Calculated properties

Task: estimate the r²SCAN result for Y2C3 (I-43d).
Answer: V/N 14.0 A^3/atom

Task: estimate the PBEsol+D3 result for Ge₅SiSn₂ (P3m1).
Answer: V/N 25.1 A^3/atom

Task: estimate the HSE06 result for the copper manganese oxide CuMnO₂ (P-1) (at 10 GPa).
Answer: highest spin magnetic moment among all atomic sites 3.698 Bohr magnetons
Measurements on CuMnO2 (triclinic, magnetically ordered, P-1) at ambient pressure find an ordered moment of 3.05 μB (powder, for Mn, earlier neutron diffraction).

Task: estimate the PET-MAD-S 1.6 (machine-learned potential) result for MnP-type PW (at 6 GPa).
Answer: V/N 14.1 A^3/atom
Measurements on PW (Pnma) at ambient pressure find a volume of 14.39 Å³/atom (diffraction).

Task: estimate the MACE-MPA-0 (machine-learned potential) result for AsMn₂O₆Sb (R3m).
Answer: lowest zone-center optical phonon frequency (negative if imaginary) -210.2 cm^-1

Q: What does PET-OMat-S (machine-learned potential) give for NiPtCu₆ intermetallic (Fm-3m)?
A: The lowest zone-center optical phonon frequency (negative if imaginary) is 89.39 cm^-1.

Task: estimate the PET-OMat-S (machine-learned potential) result for GeIr₄Si₃ (Pm) (remark: without LO-TO splitting).
Answer: highest Γ-point phonon frequency 411 cm^-1

Q: What does PBE give for Al2AsBi (R3m)?
A: The calculated density is 4.994 g/cm³, the mean nearest-neighbour distance is 2.565 Å, the unit-cell edge length a is 4.291 Å, the unit-cell parameter c is 21.13 Å and the Bi-site bond length averaged over the 4 nearest neighbours is 2.713 Å.

Q: What does r²SCAN give for h-MgO (P6₃/mmc)?
A: The lowest zone-center optical phonon frequency (negative if imaginary) is 297.7 cm^-1.

Task: estimate the PBEsol result for La2GaAlO6 (R-3).
Answer: formation enthalpy -3.08 eV per atom

Q: What does SevenNet-l3i5 (machine-learned potential) give for the lead nickel tin sulfide PbNi₃SnS₂ (R-3m) (+1.2% biaxial strain in the (0001) plane)?
A: The strain energy is 1.042 meV atom⁻¹ and the average in-plane stress (σ_xx + σ_yy)/2 (tensile > 0) is 0.806 GPa.

Q: What does HSE06@PBE give for the gallium aluminum antimonide GaAlSb₂ (P3m1) (-4.5% biaxial strain in the (11-20) plane, other dimensions held)?
A: The calculated energy gap is 0.63 eV.

Task: estimate the r²SCAN result for FPSnZn (P4/mmm) (remark: doubtful).
Answer: mean magnitude of the group velocity on the Fermi surface 8.319 10⁵ m/s

Q: What does r²SCAN give for half-Heusler CoSbTi (-2.4% uniaxial strain along [110])?
A: The calculated density is 7.650 g/cm³, the mean nearest-neighbour distance is 2.499 Å, the shortest Ti nearest-neighbour distance is 2.490 Å, the maximum first-shell bond length around titanium is 2.562 Å and the avg. transverse strain ε_T is 0.706 %.

Q: What does GLLB-SC give for the cadmium titanium nitride CdTiN₂ (R-3m)?
A: The harmonic mean of the directional hole effective masses is 0.406 m0.

Q: What does PBE give for SeTeZn₂ (P2)?
A: The electron effective mass m* is 0.06 m0.

Task: estimate the PET-OMAD-S (machine-learned potential) result for gamma-Ge₃N₄ (Fd-3m) (+2% uniaxial strain along [110]).
Answer: strain energy 4.815 meV atom⁻¹ and uniaxial stress (tension positive) 7.755 GPa

Q: What does PET-OMat-S (machine-learned potential) give for the manganese chromium fluoride MnCrF₄ (Cmmm)?
A: The V/N is 13.6 A^3/atom.

Task: estimate the MEAM (force field) result for rock-salt TiN (Fm-3m) (+1.6% uniaxial strain along [001], other dimensions held).
Answer: strain energy 4.759 meV atom⁻¹ and uniaxial stress (tension positive) 9.718 GPa

Task: estimate the PBEsol result for B2 AlRu (Pm-3m) (-1% biaxial strain in the (111) plane).
Answer: lowest zone-center optical phonon frequency (negative if imaginary) 314.8 cm^-1

Task: estimate the TPSS result for the tin lead silicide Sn₂PbSi (P-4m2).
Answer: formation enthalpy 0.26 eV per atom

Q: What does PBEsol give for the lithium calcium nitride LiCaN (Pnma) (-2% biaxial strain in the (001) plane) (remark: without LO-TO splitting)?
A: The highest Γ-point phonon frequency is 666 cm^-1.

Task: estimate the SevenNet-l3i5 (machine-learned potential) result for HfO₈SiSn₂ (P2/m).
Answer: formation enthalpy -2.26 eV per atom

Q: What does r²SCAN give for the indium aluminum arsenide In₆AlAs₇ (Cm) (-1.6% uniaxial strain along [100])?
A: The V/N is 27.4 A^3/atom.

Q: What does MACE-MPA-0 (machine-learned potential) give for SmNd intermetallic (P6₃/mmc)?
A: The formation enthalpy is 0.00 eV per atom.

Task: estimate the PET-MAD-S 1.6 (machine-learned potential) result for AsIn₆P₅ (C222) (-1.6% biaxial strain in the (001) plane).
Answer: V/N 25.8 A^3/atom

Task: estimate the PBEsol result for InGa3N3As (P3m1) (+1.2% uniaxial strain along [0001]).
Answer: avg. transverse strain ε_T -0.352 %

Task: estimate the PBE result for the magnesium manganese titanium oxide MgMnTi₂O₆ (R3).
Answer: V/N 10.7 A^3/atom

Q: What does PET-OMat-S (machine-learned potential) give for brannerite CdO₆V₂ (+1% biaxial strain in the (010) plane)?
A: The strain energy is 0.901 meV atom⁻¹ and the average in-plane stress (σ_xx + σ_yy)/2 (tensile > 0) is 1.030 GPa.

Q: What does PBE give for Ge₂Ni₃PtSi₂ (Pm)?
A: The unit-cell edge length a is 5.363 Å, the cell parameter along the b axis is 3.483 Å, the unit-cell parameter c is 5.922 Å, the calculated density is 8.597 g/cm³, the mean nearest-neighbour distance is 2.358 Å and the lattice angle β of the conventional cell is 90.16 degrees.

Task: estimate the PET-OMAD-S (machine-learned potential) result for BiSbSe₃ (Cc) (+1% biaxial strain in the (100) plane) (remark: doubtful: it relaxed to a cell whose proportions differ from the given one's by over 8%).
Answer: V/N 27.0 A^3/atom

Task: estimate the r²SCAN result for In₂PSb (P3m1) (on the lattice of In2AsSb) (remark: doubtful).
Answer: density of electronic states g(E) within roughly 0.2 eV on either side of the Fermi level 0.033 states/eV per atom